Within HSE06, Cu₃VS₃Se (space group R3m) is found to have a calculated band gap E_g of 1.94 eV.
Within LDA, Mo₂TiTe₆ (space group R3̄) is found to have a calculated band gap E_g of 0.00 eV.
Y3TeS2 (space group P-3m1) was studied in HSE06, where its calculated band gap E_g equals 0.00 eV.
Within DD-r2SCANH, YScV₂O₈ (space group I4̄) (biaxial ε_∥ = -1.5%, (001) plane) is found to have a calculated band gap E_g of 4.65 eV.
ordered BeHg₀.₅Zn₀.₅Se₂ (space group Cm) (shear strain of +3.6% between the [100] and [010] directions) was studied in HISS, where its calculated band gap E_g equals 2.45 eV.
Within HSE06, AlCu (space group P6/mmm) (uniaxial strain ∥ [11̄00]: +2.4%) is found to have a calculated band gap E_g of 0.00 eV. Measurements on unstrained AlCu (body-centered orthorhombic) find a band gap of 0 eV (metallic, no gap).
Within GW (G0W0@PBE), SrNiF₆ (space group R3̄) (constrained to the CaNiF₆ lattice) is found to have a calculated band gap E_g of 4.52 eV.
Within B1WC, ordered In₀.₅Ga₀.₂₅Al₀.₂₅Sb (space group Cm) is found to have a calculated band gap E_g of 0.60 eV.
MgPt₂In (space group I4/mmm) (biaxial ε_∥ = +1.5%, (001) plane) was studied in LAK, where its calculated band gap E_g equals 0.00 eV.
Ga2Al3P5 (space group Cm) (on the lattice of Ga2Al3As5) was studied in PBEsol, where its calculated band gap E_g equals 1.63 eV.
Ta₁₀ZrV (space group C2/m) was studied in LDA, where its calculated band gap E_g equals 0.00 eV.
LaCo₃Pd₂ (space group Cmmm) was studied in HISS, where its calculated band gap E_g equals 0.00 eV.
Within r²SCAN, Y₂SSeH₂ (space group P3̄m1) is found to have a calculated band gap E_g of 2.42 eV.
Sr₂CuO₃ (space group Immm) was studied in HISS, where its calculated band gap E_g equals 0.00 eV. In experiments on it, the band gap is 1.5 eV (single-chain cuprate).
Within r²SCAN, NaAgCdPbO4 (space group I-4) is found to have a calculated band gap E_g of 0.00 eV.
Within HSE06, Ba₄Si₃O₁₀ (space group I4/mmm) is found to have a calculated band gap E_g of 4.01 eV.
Within PBEsol, Hf₂NiSi₂ (space group Immm) (constrained to the Hf₂PdSi₂ lattice) is found to have a calculated band gap E_g of 0.00 eV.
Within PBEsol, Ti₅Ga (space group Cmmm) is found to have a calculated band gap E_g of 0.00 eV.
Within r²SCAN, AgTlSSe (space group I212121) is found to have a calculated band gap E_g of 0.00 eV.
MoRuAu (space group I4mm) was studied in HSE12s, where its calculated band gap E_g equals 0.00 eV.
Within DD-RSH-CAM, ordered Al₀.₂₅In₀.₇₅OCl (space group Fmm2) is found to have a calculated band gap E_g of 6.14 eV.
Within B1WC, Zn₂PN₃ (space group Cmc2₁) (biaxial ε_∥ = -2%, (010) plane) is found to have a calculated band gap E_g of 4.22 eV. In experiments on Zn2PN3 (Cmc21), the optical gap is 3.7 eV (at an unstated temperature, by diffuse reflectance spectroscopy, on a powder).
Within HSE06, Hf₄AsGeN₂ (space group P6̄m2) is found to have a calculated band gap E_g of 0.00 eV.
Within r2SCAN+D3(BJ), ordered SnS₀.₅Te₀.₅Se (space group Cm) is found to have a calculated band gap E_g of 1.36 eV.
Cs3Ag3P2 (space group R-3m) was studied in SCAN, where its calculated band gap E_g equals 1.76 eV.
Within HSE06, ordered PdGe₀.₄Si₀.₆ (space group P4/mmm) is found to have a calculated band gap E_g of 0.00 eV.
hcp Hf (space group P6₃/mmc) (+1% (101̄0) biaxial strain, out-of-plane dimension fixed) was studied in r²SCAN, where its calculated band gap E_g equals 0.00 eV. In experiments on unstrained Hf (hcp, P63/mmc), the band gap is 0 eV (a metal, no gap).
Within vdW-DF, CsRb₂Ir₃S₆ (space group Cm) (biaxial ε_∥ = +2%, (001) plane) is found to have a calculated band gap E_g of 1.32 eV.
Within MS-B86bl, MoSi2-type Ti₂Pd (space group I4/mmm) (biaxial ε_∥ = -4.5%, (100) plane) is found to have a calculated band gap E_g of 0.00 eV.
Within rev-vdW-DF2, LiCu₃TiS₄ (space group P4̄3m) is found to have a calculated band gap E_g of 1.51 eV. When it is measured, the band gap is 2.23 eV (powder, diffuse reflectance).
wurtzite MgTe (biaxial ε_∥ = -0.75%, (0001) plane) was studied in WC, where its calculated band gap E_g equals 2.41 eV. As measured, unstrained MgTe (β, wurtzite, P63mc) has a band gap of 3.49 eV (direct).
Within HSE06, Sr₃Al₂As₃P (space group C2) (uniaxial strain ∥ [100]: -1.2%) is found to have a calculated band gap E_g of 1.90 eV.